Ni3Pd5 (Cmm2) by EAM (force field) -> softest optical mode frequency at q = 0 (negative if unstable) 78.16 cm-1
GeSi (P-6m2), biaxial ε_∥ = +1.6%, (0001) plane by r2SCAN -> softest optical mode frequency at q = 0 (negative if unstable) 76.84 cm-1
fluorite-type cobalt disilicide, [111] axis strained by +2%, remaining dimensions unchanged by SevenNet-0 (machine-learned potential) -> softest optical mode frequency at q = 0 (negative if unstable) 202.0 cm-1
SiSn (R-3m) by PBE -> softest optical mode frequency at q = 0 (negative if unstable) 53.34 cm-1
copper monoxide (P4_2/mmc), uniaxial strain ∥ [001]: +2.4% by CHGNet 0.3.0 (machine-learned potential) -> softest optical mode frequency at q = 0 (negative if unstable) 119.7 cm-1
lanthanum disilicide (I4/mmm) by PET-OMat-S (machine-learned potential) -> softest optical mode frequency at q = 0 (negative if unstable) 167.1 cm-1
AlC2MgTi6 (P4/mmm) by PBEsol -> softest optical mode frequency at q = 0 (negative if unstable) 166.2 cm-1
B2NP (P-6m2) by PBE+D3(BJ) -> softest optical mode frequency at q = 0 (negative if unstable) -222.2 cm-1
vanadium(III) nitride (P-6m2), in the unit cell of WN by MACE-MPA-0 (machine-learned potential) -> softest optical mode frequency at q = 0 (negative if unstable) 288.3 cm-1
Al2Ca (I4/mmm) by AM05 -> softest optical mode frequency at q = 0 (negative if unstable) 178.5 cm-1
HfO6RuSr2 (P4/mmm) by SevenNet-0 (machine-learned potential) -> softest optical mode frequency at q = 0 (negative if unstable) 51.70 cm-1
2H-silver aluminium oxide, biaxial ε_∥ = +3%, (0001) plane by PBEsol -> softest optical mode frequency at q = 0 (negative if unstable) 54.14 cm-1, mean electronic dielectric constant ε_∞ 5.781, n_avg (long-wavelength limit, mean over directions) 2.404, n_e − n_o -0.168
HgMgSeTe (R3m), uniaxial strain ∥ [1-100]: -4.5% by r2SCAN -> softest optical mode frequency at q = 0 (negative if unstable) 29.37 cm-1
GeSi3 (P-4m2), in the unit cell of SnSi3 by GFN1-xTB (tight binding) -> softest optical mode frequency at q = 0 (negative if unstable) 112.5 cm-1
MgO2Zn (P3m1), biaxial ε_∥ = -1%, (0001) plane by PBE -> softest optical mode frequency at q = 0 (negative if unstable) 127.1 cm-1, mean electronic dielectric constant ε_∞ 3.744, n_avg (long-wavelength limit, mean over directions) 1.935
GaInN4Sc2 (Pmmm) by PBEsol -> softest optical mode frequency at q = 0 (negative if unstable) -50.62 cm-1
Pb3SeTe2 (P-3m1) by PBEsol -> softest optical mode frequency at q = 0 (negative if unstable) 45.63 cm-1
α-dilithium oxide, biaxial ε_∥ = -0.8%, (111) plane by PBEsol -> softest optical mode frequency at q = 0 (negative if unstable) 447.3 cm-1, mean electronic dielectric constant ε_∞ 2.953; vs experiment: unstrained Li2O (Fm-3m): electronic permittivity 2.68 (infrared reflectivity)
Al2NP (P3m1), biaxial ε_∥ = +2%, (0001) plane by PET-OMat-S (machine-learned potential) -> softest optical mode frequency at q = 0 (negative if unstable) 143.1 cm-1
aluminium nitride (Fm-3m), biaxial ε_∥ = -3%, (110) plane by PBE -> softest optical mode frequency at q = 0 (negative if unstable) 468.8 cm-1
B2 TiRu (Pm-3m), +2.4% uniaxial strain along [110] by PW91 -> softest optical mode frequency at q = 0 (negative if unstable) 198.5 cm-1
Pb3S2Se (I4/mmm) by PBEsol -> softest optical mode frequency at q = 0 (negative if unstable) 29.13 cm-1
Al2Os (I4/mmm), biaxial ε_∥ = +0.8%, (001) plane by r2SCAN -> softest optical mode frequency at q = 0 (negative if unstable) 248.4 cm-1
Y2InN3 (P-3m1) by PBE -> softest optical mode frequency at q = 0 (negative if unstable) 90.47 cm-1
O4SiSn (Cc) by MACE-MPA-0+D3(BJ) (machine-learned potential) -> softest optical mode frequency at q = 0 (negative if unstable) 32.44 cm-1
cerium(III) oxychloride (P4/nmm) by PBE -> softest optical mode frequency at q = 0 (negative if unstable) 102.3 cm-1
CdHg3STe3 (Pmm2) by Stillinger-Weber (force field) -> softest optical mode frequency at q = 0 (negative if unstable) 42.10 cm-1
Al4As2PSb (Pmm2) by PET-OMAD-S (machine-learned potential) -> softest optical mode frequency at q = 0 (negative if unstable) 65.38 cm-1
alpha-LiAlO2 (R-3m), +0.5% uniaxial strain along [0001] by PET-OMat-S (machine-learned potential) -> softest optical mode frequency at q = 0 (negative if unstable) 220.4 cm-1
Ta3AlC4 (Cmmm) by MACE-MPA-0 (machine-learned potential) -> softest optical mode frequency at q = 0 (negative if unstable) 83.94 cm-1
Ga4Na (I4/mmm) by PBEsol -> softest optical mode frequency at q = 0 (negative if unstable) 56.95 cm-1
zinc monosulfide (P6_422) by PBE -> softest optical mode frequency at q = 0 (negative if unstable) 55.91 cm-1